DFT results

Formula & Space group & Case & observed & Functional & Remark & Result \\
\hline
rhombohedral ordered MgSn₀.₅Si₀.₅O₃ & R3, No. 146 & - & - & r2SCAN & - & average volume per atom 10 Å³ per atom \\
monoclinic zirconium chloride & P2/c, No. 13 & on the lattice of SnCl4 & - & PBE+D3(BJ) & - & calculated energy gap 3.5 eV \\
orthorhombic bismuth tungsten oxide & Aea2, No. 41 & - & Bi2WO6 (Aea2): a = 5.461 Å (nanostructure, powder XRD, on the paper's own axes); Bi2WO6 (Pca21): density 9.5 g/cm³ & LDA & - & mass density 9.713 g cm⁻³; mean distance to the closest neighbouring atom 1.987 angstrom; cell length a 5.418 angstrom; unit-cell edge length b 16.29 angstrom; lattice parameter c 5.407 angstrom; average of the 5 shortest interatomic distances from the Bi site 2.327 angstrom \\
hexagonal mercury(II) sulfide & P6₃/mmc, No. 194 & - & - & LDA (VWN) & doubtful: it includes the strain energy of another functional's geometry & ΔE (vs. P3221 phase) 182.9 meV per atom \\
monoclinic ScInSi₂O₇ & C2, No. 5 & - & - & HSE03 & - & calculated energy gap 5.0 eV \\
SnGeSi & Imm2 & -1.6% biaxial strain in the (100) plane & - & PBEsol & - & average volume per atom 25 Å³ per atom \\
tetragonal Fe₃Co₂ & I4/mmm, No. 139 & - & - & r2SCAN & - & DOS near EF (about ±0.2 eV) 0.410 states/eV per atom; degree of spin polarisation around EF -37.01 %; largest on-site spin moment 2.949 Bohr magnetons \\
monoclinic ordered K₀.₅Li₀.₅HTe & Pm, No. 6 & - & - & optB88-vdW & - & reciprocal of the direction-averaged inverse hole effective mass 0.790 m_0 \\
Sc3BTl & Pm-3m & - & volume 18.47 Å³/atom (diffraction) & LDA & - & average volume per atom 19 Å³ per atom \\
rhombohedral ordered Ge₀.₁₂₅Si₀.₈₇₅ & R3m, No. 160 & -2.25% biaxial strain in the (0001) plane & - & PBEsol & - & strain component in the direction normal to (0001) 1.060 % \\
L12 Fe3Pt & Pm-3m & - & - & revPBE & - & E_f -0.1 eV per atom \\
rhombohedral PbSiGe₂ & R3m, No. 160 & - & - & SevenNet-0 (machine-learned potential) & doubtful: it relaxed to a cell whose proportions differ from the given one's by over 8% & Hill shear modulus 8.82 GPa; E_VRH 24.70 GPa; elastic stiffness constant C11 49.93 GPa; elastic stiffness constant C12 31.28 GPa; elastic stiffness constant C13 37.58 GPa; elastic stiffness constant C33 62.51 GPa \\
tetragonal ordered Ba₀.₅Sr₀.₅HfO₃ & P4/mmm, No. 123 & - & - & RPBE & - & calculated energy gap 3.8 eV \\
NaNbSe2 & P63/mmc & +2.4% biaxial strain in the (0001) plane & unstrained NaNbSe2 (P63/mmc): volume 20.10 Å³/atom (diffraction) & MACE-MPA-0 (machine-learned potential) & - & average volume per atom 22 Å³ per atom \\
orthorhombic ordered TaSi₁.₅Ge₀.₅ & Amm2, No. 38 & - & - & PBEsol & - & DOS near EF (about ±0.2 eV) 0.280 states/eV per atom \\
tetragonal ZnSbAsO & P4/nmm, No. 129 & at 12 GPa & - & r2SCAN & - & DOS near EF (about ±0.2 eV) 0.058 states/eV per atom \\
ScB5N6 & P3m1 & on the lattice of AlB5N6 & - & PBE+D3(BJ) & - & mean distance to the closest neighbouring atom 1.545 angstrom; average of the 3 shortest interatomic distances from the Sc site 1.903 angstrom \\
orthorhombic HfTaSi₂ & Pmmm, No. 47 & - & - & PBEsol & - & mass density 10.68 g cm⁻³; mean distance to the closest neighbouring atom 2.640 angstrom; cell length a 3.682 angstrom; unit-cell edge length b 3.785 angstrom; lattice parameter c 4.637 angstrom; average of the 12 shortest interatomic distances from the Ta site 2.865 angstrom \\
AuInCr4Te8 & F-43m & - & - & r2SCAN & - & DOS near EF (about ±0.4 eV) 0.155 states/eV per atom; degree of spin polarisation around EF 44.63 %; largest on-site spin moment 3.076 Bohr magnetons \\
orthorhombic Ti₄Cr₄CN₇ & Amm2, No. 38 & - & - & MACE-MPA-0 (machine-learned potential) & - & lowest q = 0 optical phonon frequency ν_opt (minus sign if imaginary) 48.26 cm⁻¹ \\
monoclinic ordered Hf₀.₇₅Zr₀.₂₅N & C2/m, No. 12 & - & - & PBEsol & - & cell length a 10.57 angstrom; unit-cell edge length b 3.185 angstrom; lattice parameter c 5.521 angstrom; mass density 12.38 g cm⁻³; mean distance to the closest neighbouring atom 2.238 angstrom; conventional unit cell angle β 100.0 degrees \\
monoclinic ordered Ge₀.₂₅Si₀.₇₅ & P2/m, No. 10 & +2.4% biaxial strain in the (001) plane & Ge0.25Si0.75 (diamond-type random alloy, Fd-3m): highest zone-centre phonon 502 cm⁻¹ (film, 300 K, Raman scattering) & Tersoff (force field) & without LO-TO splitting & top zone-centre optical mode 510 cm⁻¹ \\
trigonal ordered Si₀.₅Ge₀.₅ & P3m1, No. 156 & - & - & SevenNet-l3i5 (machine-learned potential) & - & E_f 0.0 eV per atom \\
scacchite (manganous chloride) & - & - & - & rev-vdW-DF2 & not the ground state; doubtful & reciprocal of the direction-averaged inverse hole effective mass 1.466 m_0 \\
monoclinic ordered Hf₀.₅Zr₀.₅Cl₄ & P2, No. 3 & +2.25% shear strain between [100] and [010] & - & HSE06@PBE & - & calculated energy gap 5.2 eV \\
trigonal ordered AlTe₀.₅Se₀.₂₅S₀.₂₅ & P3m1, No. 156 & - & - & PBE+D3(BJ) & without LO-TO splitting & top zone-centre optical mode 452 cm⁻¹ \\
monoclinic Li₃V₃NbO₈ & C2/m, No. 12 & - & - & PBEsol & - & cell length a 9.928 angstrom; unit-cell edge length b 5.739 angstrom; lattice parameter c 5.985 angstrom; mass density 4.603 g cm⁻³; mean distance to the closest neighbouring atom 2.036 angstrom; conventional unit cell angle β 123.4 degrees \\
β-titanous chloride & - & - & - & PBE & - & net magnetic moment μ 0.0 μB/atom \\
ferroelectric LiNbO3 & R3c & - & volume 10.62 Å³/atom (293 K, diffraction) & PBEsol & - & average volume per atom 11 Å³ per atom \\
zinc-blende gallium(III) antimonide & - & - & - & PBE & - & average volume per atom 30 Å³ per atom \\
MoSiC2 & P-4m2 & +1% biaxial strain in the (001) plane & - & WC & - & DOS near EF (about ±0.2 eV) 0.664 states/eV per atom; average vF 3.951 10⁵ m/s \\
ScInN2 & Pm & +1.5% uniaxial strain along [100] & - & PBEsol & - & calculated Eg^dir 1.507 eV \\